Compound	Symmetry	Case	Functional	Remark	Result	observed
PbCdSSe	P2/m, monoclinic	-	HSE06	doubtful: it includes the strain energy of another functional's geometry	E_f -0.52 eV per atom	-
LiNO3	R-3c, rhombohedral	+1.5% [1-100] uniaxial strain	SCAN	-	electron effective mass 4.11 m₀	-
Hf2CAs	P6_3/mmc, hexagonal	-	WC	-	calculated electronic band gap 0.00 eV	-
Mo4IrPt2Ni	Amm2	-	TPSS	doubtful: it includes the strain energy of another functional's geometry	E_f -0.11 eV per atom	-
CdAlAsTe	R3m, rhombohedral	-	PBEsol	-	E_f -0.31 eV per atom	-
C16H12Se2	P2_1/c, monoclinic	-	rVV10	-	average volume per atom 11.0 Å3/atom	-
Pb4HgTe5	C2/m	-	LDA	doubtful: the gap is so narrow that the bands may be crossed or inverted	calculated smallest valence-to-conduction band gap at the same k-point 0.670 eV	-
Ta3VRh2	Fmm2	-	r2SCAN+rVV10	-	average volume per atom 16.2 Å3/atom	-
Y3TiAl2O9	P-3m1, trigonal	-	PBEsol+DMFT	-	largest local d moment surviving at long times in the paramagnet 0.860 μ_B; largest instantaneous d-electron local moment 1.376 μ_B	-
Ba2Ir3Pt	Cm, monoclinic	-	r2SCAN	-	average volume per atom 20.6 Å3/atom	-
MgSb2	Cmce, orthorhombic	-	PBEsol	-	Hill-averaged shear modulus G_H 20.51 GPa; isotropic Young's modulus in the Voigt–Reuss–Hill (VRH) scheme 53.40 GPa; ν_VRH 0.302; aggregate compressional wave velocity V_P 3.681 km/s; aggregate shear-wave velocity V_S 1.960 km/s; Debye characteristic temperature from elastic data 215.3 K	-
Ba2UMgS6	Fm-3m	-	SevenNet-l3i5 (machine-learned potential)	-	lowest zone-centre optic mode frequency (negative when imaginary) -75.97 1/cm	-
Sb2MoO6	Aea2, orthorhombic	-	optB88-vdW	-	calculated electronic band gap 1.90 eV	-
ScBi3Fe2O9	C2/m, monoclinic	-	r2SCAN	-	magnetic moment 0.52 Bohr magnetons per atom	-
BaFe2Se4	I4/m, tetragonal	(001) biaxial strain, ε = +1.5%	LDA	not the ground state	electronic DOS in a window of about ±0.2 eV centered on the Fermi energy 0.859 states/eV per atom; maximum local spin moment 0.001 μ_B	BaFe2Se4 (I4/m): ordered moment = 2.09 μB (for Fe, at 2 K, by neutron diffraction, on a powder)
NaTaI6	C2/m	+2% biaxial strain in the (010) plane	HSE06+D3	-	lattice constant a 7.735 Å; b 12.33 Å; cell parameter along the c axis 7.476 Å; ρ_calc 4.769 g/cm^3; mean nearest-neighbour (NN) spacing 2.794 Å; minimum first-shell coordination distance d_min of Na 3.161 Å	-
Li3PO4	I-42m, tetragonal	-	DD-r2SCANH	-	calculated smallest valence-to-conduction band gap at the same k-point 10.95 eV	Li3PO4 (Pnma): optical gap = 8.37 eV (single crystal, 78 K, optical absorption edge at K = 100 cm-1)
SrMoO3	Imma	-	r2SCAN	doubtful: the cell may not be fully relaxed	minimum first-shell coordination distance d_min of Sr 2.753 Å; first-shell Sr bond distance (max.) 2.864 Å	-
Ag3PS4	Pmn21	-1.2% uniaxial strain along [010]	PBEsol+D3	-	electron effective mass 0.22 m₀	-
TlSb2Se	P-1, triclinic	-	PBEsol	-	E_f -0.01 eV per atom	-
W3CrB4	Imm2	-	MS-B86bl	-	electronic DOS in a window of about ±0.2 eV centered on the Fermi energy 0.396 states/eV per atom	-
CdAg3	Cmcm, orthorhombic	-	LDA (VWN)	doubtful: it includes the strain energy of another functional's geometry	E − E(Pm-3m) 13.79 meV per atom	-
ThSi2-type YSi2	-	(001) biaxial strain, ε = +2.4%	PET-OMat-S (machine-learned potential)	-	E_strained − E_unstrained 3.606 meV per atom; mean in-plane normal stress in the tension-positive convention 0.595 GPa	-
NaFeAlH6	P312, trigonal	+1.5% (0001) biaxial strain, out-of-plane dimension fixed	HSE06	-	calculated smallest valence-to-conduction band gap at the same k-point 3.484 eV; E_strained − E_unstrained 2.112 meV per atom; mean in-plane normal stress in the tension-positive convention 2.637 GPa	-